First-principles data

r2SCAN+rVV10 gives MgIn₂Se₂S₂ (space group Imma) a volume per atom of 23.7 Å3/atom.

r²SCAN predicts that the (0001) surface plane of AlB2-type TiB₂ has a surface energy σ of 4.42 J/m^2.

r2SCAN+rVV10 predicts that Mg₉Sb₂AsN₃ (space group P4/mmm) has a shear modulus μ of 73 GPa and a Young's modulus (Y) of 172 GPa.

r²SCAN predicts that ScS (space group R3m) has an enthalpy of formation of -2.08 eV/atom. As measured, ScS (Fm-3m) has a formation enthalpy of -413 kJ/mol (powder, 298 K, mass-loss Knudsen effusion).

r2SCAN+rVV10 predicts that LiGaGeSe₄ (space group I4̄) has a volume per atom of 24.8 Å3/atom.

r²SCAN gives the (101̄4) surface plane of Pd₃B₂ (space group R3̄c) a workfunction of 4.60 eV.

HSE predicts that Mg₂SbBr₄ (space group R3̄m) has a calculated Eg of 0.95 eV.

GGA-PBEsol gives CsSc3O5 (space group Pmmm) a volume per atom of 14.4 Å3/atom.

r²SCAN gives LiSc₄Fe₃Ir₈ (space group Pm3̄m) an enthalpy of formation of -0.58 eV/atom.

r²SCAN gives the (221) surface plane of Sr₈Al₁₂SbO₂₄I (space group P4̄3m) (remark: perhaps lowered by a distortion) a surface energy σ of 1.25 J/m^2.

r²SCAN predicts that the (120) surface plane of NiFe₂O₄ (space group Imma) has a surface energy σ of 1.24 J/m^2.

HSE predicts that YInSe₃ (space group R3m) has a calculated minimum vertical gap between the valence and conduction bands of 1.57 eV and a calculated band gap in the presence of spin-orbit coupling of 1.42 eV.

r²SCAN predicts that Gd2S3-type Sc2O3 (space group Pnma) has a ρ of 4.44 g/cm3, a decomposition energy ΔEd (compound minus competing phases) of 151 meV atom⁻¹ and a cohesive energy (E_coh) of 7.02 eV/atom. As measured, Sc2O3 (Ia-3) has a cohesive energy of 7.03 eV per atom (with the zero-point motion left in, extrapolated to 0 K, from enthalpies of formation and atomisation). As measured, Sc2O3 (cubic, Ia-3) has a density of 3.864 g/cm³ (298 K).

r²SCAN predicts that the (100) surface plane of CaTh₃CN₃ (space group Pm3̄m) has a r²SCAN adsorption energy E_ads of molecularly adsorbed H₂ of -0.08 eV.

r2SCAN+rVV10 gives the (12̄1) surface plane of PbHg₁₀RuSe₄S₈ (space group P1) (remark: perhaps lowered by a distortion) a surface energy σ of 0.36 J/m^2.

HSE06+D3 gives Ag2HgI4 (space group P2/m) a net spin moment of 0.00 μB/atom.

r²SCAN gives Pt₃Ti₂Ta₂O₁₂ (space group Pn3̄) a shear modulus μ of 86 GPa and a Young's modulus (Y) of 230 GPa.

r²SCAN predicts that TaPdAg (space group P4/nmm) has a ρ of 13.10 g/cm3, a decomposition energy ΔEd (compound minus competing phases) of 59 meV atom⁻¹, a cohesive energy (E_coh) of 5.17 eV/atom and an electronic density of states at the Fermi level N(EF) of 0.43 per eV per atom.

r2SCAN+U+rVV10 predicts that CoCr₃Cl₁₂ (space group R3̄) has a calculated Eg of 1.96 eV.

r²SCAN gives the (201) surface plane of Mg₂ZnO₃ (space group P4/mmm) a surface energy σ of 1.20 J/m^2.

HSE predicts that Sr₅Bi₂Te₂ (space group R3) has a calculated Eg of 1.81 eV.

a constant relaxation time in r2SCAN with spin-orbit coupling predicts that Hg2CdZnS4 (space group P2) (temperature: 300, doping: 19) has a thermopower at n = 10¹⁹ cm⁻³ and T = 300 K within the constant scattering time approximation of -71 uV/K and a Seebeck coefficient at 300 K and a hole concentration of 10¹⁹ cm⁻³ in the constant relaxation time approximation of 348 uV/K.

HSE06 (on a learned potential's structures, which DFT didn't relax again where its forces were small, with any size correction from that potential's own relaxations, and in HSE06's lattice) gives orthorhombic Gd₂TiO₅ (remark: here with no correction for the supercell's size) a HSE06 hybrid-functional diffusion barrier of oxygen vacancies along the easiest route of 0.50 eV.

r²SCAN gives the (01-12) surface of delafossite CuCoO2 (space group R-3m) an adsorption energy (E_ads) of NH₃ of -1.32 eV.

r2SCAN+rVV10 predicts that In₃Si₄S₃ (space group P3̄m1) has an enthalpy of formation of -0.41 eV/atom.

r²SCAN predicts that Na2LiSi3B3 (space group P63/mcm) has an enthalpy of formation of -0.06 eV/atom.

r2SCAN+rVV10 gives CsTi9N12 (space group C2/m) a net spin moment of 0.00 μB/atom.

r2SCAN+rVV10 gives the (110) surface plane of ZnTiN₂ (space group Cc) (remark: may be polar) a surface energy σ of 1.85 J/m^2.

r²SCAN gives BaMg₅Ge₃ (space group Pnma) a bulk modulus B0 of 50 GPa.

r2SCAN+rVV10 predicts that Na2HfO3 (space group R-3) has a calculated minimum vertical gap between the valence and conduction bands of 5.21 eV.

GGA-PBEsol gives the (101̄0) surface plane of CaRh₂Zn₃ (space group P6/mmm) a surface energy σ of 1.39 J/m^2.

r²SCAN predicts that RuIrP₂ (space group P2₁/m) has an enthalpy of formation of -0.59 eV/atom.